Calculated properties

compound  space group  system  observed  method  remark  result
ZnPbSSe  P-6m2  -  -  DFT (LDA)  -  volume 21 Å³ per atom
F4Rb2V  I4/mmm, #139  (001) in-plane biaxial strain of +1%, no out-of-plane cell relaxation  -  DFT-r2SCAN  -  computed band gap 1.9 eV
ClFeLiO6  P312, #149  -  -  PBE0  -  lowest optical phonon at the zone centre (negative if imaginary) 178.1 cm⁻¹
CsNa2RbSSe  Imm2, #44  -  -  r2SCAN+SOC  -  volume 31 Å³ per atom
Al4PAs3  Pmm2  -4.5% uniaxial strain along [001], other dimensions held  -  GFN1-xTB (tight binding)  -  energy relative to the unstrained cell 13.22 meV/atom; uniaxial stress, positive in tension -4.435 GPa
Zr2Co2Ag  Immm  -1.5% biaxial strain in the (001) plane  -  DFT-r2SCAN  -  density of states within about 0.2 eV of the Fermi level 0.566 states/eV per atom; spin polarisation near the Fermi level 1.38 %; largest spin moment on one atom 0.918 μB; energy relative to the unstrained cell 5.379 meV/atom; mean in-plane stress, positive in tension -3.522 GPa
As2Si2TaTi  P4mm, #99  -  -  r2SCAN+SOC  -  formation energy -0.6 eV per atom
CoCrPd2  P4/mmm, #123  -  -  DFT-HSE06  doubtful: it relaxed to a cell whose proportions differ from the given one's by over 8%  elastic constant C44 50.73 GPa; largest spin moment on one atom 3.843 μB
CNbRuTi  P-6m2, #187  -  -  r2SCAN+SOC  -  formation energy -0.6 eV per atom
TiNbN  P4/nmm  -  -  DFT-PBEsol  -  lowest optical phonon at the zone centre (negative if imaginary) 126.2 cm⁻¹
Ga3InSTe3  P3m1, #156  -1% (0001) biaxial strain  -  r2SCAN+D3(BJ)  -  lattice constant a 3.987 Å; lattice constant c 16.88 Å; density 5.280 g/cm³; mean distance to the nearest neighbour 2.559 Å; shortest distance from S to its first shell of neighbours 2.550 Å; longest distance from S to its first shell of neighbours 2.550 Å
cubic KO3Ta  -  +1.5% (110) biaxial strain  unstrained KO3Ta (Pm-3m): volume 12.69 Å³/atom (298 K, diffraction)  DFT-r2SCAN  -  volume 13 Å³ per atom
rutile MoO2  P4_2/mnm, #136  -  -  DFT-PBEsol  -  density of states within about 0.2 eV of the Fermi level 0.545 states/eV per atom; spin polarisation near the Fermi level 36.39 %; largest spin moment on one atom 1.198 μB
Mo2NbW  P4/mmm, #123  -  -  DFT-r2SCAN  -  density of states within about 0.2 eV of the Fermi level 0.458 states/eV per atom; mean Fermi velocity 7.518 10⁵ m/s; shear modulus (Hill average) 115.6 GPa; Young's modulus (Hill average) 302.1 GPa; elastic constant C11 407.7 GPa; elastic constant C12 218.7 GPa
CuTi3  P4/mmm, #123  -  -  PET-OMAD-S (machine-learned potential)  -  formation energy -0.1 eV per atom
MgSe4Tl2  P-42m, #111  -  -  PET-OMAD-S (machine-learned potential)  -  shear modulus (Hill average) 13.73 GPa; Young's modulus (Hill average) 35.29 GPa; elastic constant C11 41.79 GPa; elastic constant C12 26.39 GPa; elastic constant C13 21.34 GPa; elastic constant C33 30.69 GPa
BrCl4IK2S  I4, #79  -  -  DFT-r2SCAN  -  volume 29 Å³ per atom
CuSn3Sr  I4mm, #107  -  -  DFT-r2SCAN  -  phonon-limited resistivity at 300 K 20 μΩ cm
CaPb3F8  Pm-3m  -  -  DFT-HSE06  -  volume 17 Å³ per atom
cinnabar-type HgO  -  +4.5% (11-20) biaxial strain  unstrained HgO (Imm2): volume 16.13 Å³/atom (diffraction)  r2SCAN+D3(BJ)  -  volume 17 Å³ per atom
GeMg2N4Sn  Pmn2_1, #31  -  -  DFT-HSE06  -  computed smallest direct gap 2.748 eV
AgAlO2  P6_3/mmc, #194  +2.25% [1-100] uniaxial strain  -  DD-RSH-CAM  -  computed smallest direct gap 4.753 eV
Al2AsBi  I-42d, #122  -  -  DFT-PBEsol  -  volume 27 Å³ per atom
Ag2CaGe2Y  P-3m1, #164  -  -  DFT-HSE06  without LO-TO splitting  highest zone-center phonon 200 cm⁻¹